{"compound": "MgNiCr4O8", "space_group": "No. 216", "method": "PET-OMat-S (machine-learned potential)", "remark": "without LO-TO splitting", "maximum zone-center phonon frequency (no LO-TO splitting) [1/cm]": 649}
{"compound": "In6GaAlN8", "space_group": "No. 6", "method": "SevenNet-l3i5+D3(BJ) (machine-learned potential)", "remark": "without LO-TO splitting", "maximum zone-center phonon frequency (no LO-TO splitting) [1/cm]": 695}
{"compound": "perovskite-type LaRh3B", "system": "+1.5% uniaxial strain parallel to [001]", "method": "MACE-MPA-0 (machine-learned potential)", "remark": "without LO-TO splitting", "maximum zone-center phonon frequency (no LO-TO splitting) [1/cm]": 424}
{"compound": "InH2F", "space_group": "No. 123", "method": "PET-MAD-S 1.6 (machine-learned potential)", "remark": "without LO-TO splitting", "maximum zone-center phonon frequency (no LO-TO splitting) [1/cm]": 1669}
{"compound": "Al4P2AsSb", "space_group": "No. 25", "method": "GGA-PBEsol", "remark": "without LO-TO splitting", "maximum zone-center phonon frequency (no LO-TO splitting) [1/cm]": 399}
{"compound": "B2PN", "space_group": "P-4m2", "system": "-2.4% biaxial strain in the (001) plane", "method": "PBE+D3", "remark": "without LO-TO splitting", "maximum zone-center phonon frequency (no LO-TO splitting) [1/cm]": 941}
{"compound": "SiC", "space_group": "P3m1", "system": "+1.12% shear strain between [0001] and [1-100]", "method": "GGA-PBEsol", "remark": "without LO-TO splitting", "maximum zone-center phonon frequency (no LO-TO splitting) [1/cm]": 920, "experimental value": "unstrained SiC (3-layer polytype, F-43m): highest zone-centre phonon 795 cm⁻¹ (Raman)"}
{"compound": "SnTeO5", "space_group": "No. 38", "method": "SevenNet-l3i5 (machine-learned potential)", "remark": "without LO-TO splitting", "maximum zone-center phonon frequency (no LO-TO splitting) [1/cm]": 849}
{"compound": "RbSrI3", "space_group": "No. 62", "method": "PET-OMAD-S+D3(BJ) (machine-learned potential)", "remark": "doubtful: it relaxed to a cell whose proportions differ from the given one's by over 8%; without LO-TO splitting", "maximum zone-center phonon frequency (no LO-TO splitting) [1/cm]": 151}
{"compound": "SrZrN2", "space_group": "R-3m", "method": "BLYP", "remark": "without LO-TO splitting", "maximum zone-center phonon frequency (no LO-TO splitting) [1/cm]": 568}
{"compound": "ScYN2", "space_group": "No. 141", "method": "PET-OMAD-S (machine-learned potential)", "remark": "without LO-TO splitting", "maximum zone-center phonon frequency (no LO-TO splitting) [1/cm]": 491}
{"compound": "zirconium germanate (ZrGeO4)", "space_group": "No. 65", "method": "rigid-ion Morse (force field)", "remark": "without LO-TO splitting", "maximum zone-center phonon frequency (no LO-TO splitting) [1/cm]": 956, "experimental value": "ZrGeO4 (I41/a): highest zone-centre phonon 802 cm⁻¹ (powder, Raman spectroscopy)"}
{"compound": "PdRuSi2", "space_group": "No. 11", "method": "PET-OMat-S (machine-learned potential)", "remark": "without LO-TO splitting", "maximum zone-center phonon frequency (no LO-TO splitting) [1/cm]": 409}
{"compound": "cadmium metal (Cd)", "space_group": "No. 191", "method": "PET-OMAD-S (machine-learned potential)", "remark": "without LO-TO splitting", "maximum zone-center phonon frequency (no LO-TO splitting) [1/cm]": 119}
{"compound": "Hg2Mn4Se5Te", "space_group": "P3m1", "method": "SevenNet-l3i5 (machine-learned potential)", "remark": "without LO-TO splitting", "maximum zone-center phonon frequency (no LO-TO splitting) [1/cm]": 184}
{"compound": "Cu2In2S3Se", "space_group": "No. 5", "system": "uniaxially strained by +1% along [010], zero transverse strain", "method": "GGA-PBEsol", "remark": "without LO-TO splitting", "maximum zone-center phonon frequency (no LO-TO splitting) [1/cm]": 306}